With PBEsol, we obtain for Co_Ge× in Heusler Co₂FeGe (32-site supercell) an electronic density of states near the Fermi level (within about 0.4 eV) of 0.769 states/eV per atom, a spin polarisation of the electronic states near the Fermi level of -43.13 %, a total magnetic moment per cell of 43.4 μ_B and a maximum site-projected spin moment of 2.710 μ_B.
With revPBE, we obtain for the (100) surface of monoclinic GeSiN₂O (space group P2₁) (thickness t = 9.7 Å) (remark: doubtful: it includes the strain energy of another functional's geometry) a γ_surf of 1.6 J m-2.
Calculations on Snᵢ× in rhombohedral Sn₄As₃ (space group R3̄m) (28-site supercell) with PBEsol (remark: doubtful) yield an electronic density of states near the Fermi level (within about 0.4 eV) of 0.318 states/eV per atom.
Experiment gives WO3 (P21/c) a formation enthalpy of -842.9 kJ/mol, or -2.184 eV/atom. Calculations on WO3 (space group P4/nmm) with LDA yield a heat of formation of -2.5 eV per atom.
With PBE0, we obtain for a neutral O vacancy in ScAlO3 (space group R3c) (70-atom cell) a theoretical occupied-unoccupied gap of 3.913 eV.
With PBE+D2, we obtain for the (001) surface of tetragonal Al₂Ga (space group I4/mmm) (thickness t = 17.6 Å) an electron work function of 4.2 eV.
With PBEsol, we obtain for the (112̄0) surface of 2H-silicon carbide (space group P6₃mc) (H-capped slab of thickness 4.6 Å) an excess energy per unit surface area vs. the bulk and free H₂ molecules of 0.015 J m-2.
Calculations on Vac_S× in trigonal ordered InSe₀.₇₅S₀.₂₅ (space group P3m1) (32-site supercell) with PBE+D3(BJ) yield an average outward displacement of the defect's nearest neighbors of -0.250 Å and a max. displacement of host atoms of 0.250 Å.
With LDA, we obtain for hexagonal molybdenum mononitride (space group P6₃/mmc) (remark: doubtful: the average over energy may be far from the value at the Fermi level itself, and can even change the other way) an electronic density of states near the Fermi level (within about 0.4 eV) of 0.424 states/eV per atom.
With HSE06, we obtain for orthorhombic ordered Cs₀.₅K₀.₅Br₀.₅I₀.₅ (space group Pmm2) ((100) biaxial strain ε∥ = +1%, ordered-cell indexing) a theoretical widest DOS gap near the Fermi level EF of 5.111 eV and a theoretical occupied-unoccupied gap of 5.111 eV.
With vdW-DF-cx, we obtain for GeAsSe (space group Pnna) a theoretical minimum direct energy gap of 1.290 eV.
With LDA, we obtain for a sheet of 2H-PbI2 (space group P-3m1) (4 layers) an ionization potential of 6.2 eV.